Computed values

- LaYH2I4 [C2/m]: r²SCAN+D3(BJ) volume per atom 28.4 A^3/atom
- Pb₄Ga₄GeS₁₂ [P4̄2₁c]: DD-PBE0 computed E_gap 3.19 eV [experiment: band gap = 2.35 eV (tetragonal, approximate)]
- ZnPbSeTe [P3m1]: SCAN computed E_gap 0.57 eV
- Hf₆Al₂O [P3̄m1]: vdW-DF3-opt1 DOS within ~0.2 eV of E_F 0.942 states/eV per atom
- Zn₂Cd₂SSe₃ [P4̄2₁m], on the lattice of Mg2Zn2SSe3: r2SCAN meta-GGA computed E_gap 1.61 eV
- In₂Ga₃As₃Sb₂ [R3m]: GGA-PBEsol volume per atom 27.3 A^3/atom
- Sr₂CuO₃ [Immm], +3% biaxial strain in the (100) plane: r2SCAN meta-GGA first-shell Sr bond distance (max.) 2.664 angstrom, strain component in the direction normal to (100) -1.675 %
- Mo₂CrMn [Fm3̄m]: HSE06 hybrid DFT volume per atom 13.2 A^3/atom
- MnSbS₂Br [C2/m], -2% biaxial strain in the (001) plane: DFT-LDA volume per atom 20.9 A^3/atom [experiment: unstrained MnSbS2Br (C2/m): volume = 23.38 Å³/atom (diffraction)]
- Sr₃MoS₆ [P2₁/c]: PET-MAD-S 1.6 (machine-learned potential) wavenumber of the lowest-lying optical phonon at the Brillouin zone centre (negative if imaginary) -66.21 cm^-1
- In₂Al₃As₄Sb [I4̄m2]: HSE06 hybrid DFT a-axis length 4.198 angstrom, unit cell dimension c 29.75 angstrom, ρ 4.637 g/cm3, average nearest-neighbor distance ⟨d_NN⟩ 2.532 angstrom
- CrCo₄Ga₃ [P4/mmm], at 12 GPa: HSE06 hybrid DFT computed E_gap 0.00 eV
- Mg₄PdCu₂ [R3̄m]: GGA-PBEsol DOS within ~0.2 eV of E_F 0.366 states/eV per atom, Hill shear modulus 29.31 GPa, modulus of elasticity (Hill average) 76.62 GPa, single-crystal elastic constant C11 109.6 GPa, single-crystal elastic constant C12 59.75 GPa, single-crystal elastic constant C13 40.75 GPa
- Sc₄RuCo [I422], at 4 GPa: HSE06 hybrid DFT single-crystal elastic constant C33 214.4 GPa, single-crystal elastic constant C44 4.15 GPa, Poisson's ratio (Voigt–Reuss–Hill average) 0.410, polycrystalline longitudinal elastic wave velocity v_l 5.255 km/s, transverse acoustic velocity v_T in polycrystalline form 2.053 km/s, elastic Debye temperature θ_D 262.0 K
- TiSe₃ [Cmcm], on the lattice of TiS3: DFT-LDA DOS within ~0.2 eV of E_F 0.279 states/eV per atom
- Na₄Y₂ScInS₈ [C2/m], on the lattice of Na4Y2ScInSe8: mBJ computed min. direct gap 2.322 eV
- Hf₂RePt [P4/mmm]: GGA-PBEsol (remark: doubtful: differences from other cells or methods may come from unequal k-meshes, smearings or other settings) Hill shear modulus 83.29 GPa, modulus of elasticity (Hill average) 220.8 GPa, single-crystal elastic constant C11 334.9 GPa, single-crystal elastic constant C12 156.4 GPa, single-crystal elastic constant C13 152.5 GPa, single-crystal elastic constant C33 308.1 GPa
- CaCoIn₂ [Cmcm]: vdW-DF DOS within ~0.2 eV of E_F 0.824 states/eV per atom
- C₂H₄S₂ [Pna2₁], at 1.5 GPa: HSE06+D3 computed min. direct gap 3.174 eV
- Nb2Se3 [P21/m], +1.2% biaxial strain in the (100) plane: optB88-vdW DOS within ~0.2 eV of E_F 0.523 states/eV per atom
- V2ReS6 [Cm], +1.5% uniaxial strain along [010], other dimensions held: r²SCAN+rVV10 DOS within ~0.2 eV of E_F 0.410 states/eV per atom, elastic strain energy 2.518 meV per atom, applied uniaxial stress (σ > 0 for tension) 3.128 GPa
- ZnAlNO [Pmc2₁]: HSE06 hybrid DFT (remark: doubtful) direction-averaged hole mass m_h (harmonic mean) 0.944 m_0
- C5H3ClN2O2 [P1], at 2 GPa: r²SCAN+D3(BJ) a-axis length 3.513 angstrom, unit cell dimension b 5.651 angstrom, unit cell dimension c 6.833 angstrom, ρ 1.998 g/cm3, average nearest-neighbor distance ⟨d_NN⟩ 1.224 angstrom, shortest bond length from N to its first coordination sphere 1.224 angstrom [experiment: C5H3ClN2O2 (P1): a = 3.76, b = 5.864, c = 7.019 Å (single crystal, 100 K, single-crystal X-ray diffraction, on the paper's own axes)]
- MoNbCN [C2/m]: GGA-PBEsol DOS within ~0.2 eV of E_F 0.453 states/eV per atom